Formula	Symmetry	Case	Method	Volume [Å³ per atom]	expt.
chalcopyrite CuInS2	-	-	GGA-PBEsol	20.8	volume = 21.04 Å³/atom (diffraction)
SiWO5	Pm	-	rev-vdW-DF2	13.1	-
Pb4Se3S	Pm-3m	-	rSCAN	28.6	-
MnMo	Pm-3m	-	GGA-PBE	13.5	-
GaAl5PSb4As	Pm	+1.5% (100) biaxial strain	PET-OMat-S (machine-learned potential)	27.8	-
AgCu2Al	Imm2	-2.4% uniaxial strain along [001]	GGA-PBEsol	13.4	-
Hf2ZrTiO8	Cm	-1% biaxial strain in the (010) plane	r²SCAN	13.2	-
ordered CsSn0.5Ge0.5Br3	P4/m	+1.6% (100) biaxial strain	GGA-PBEsol	35.9	-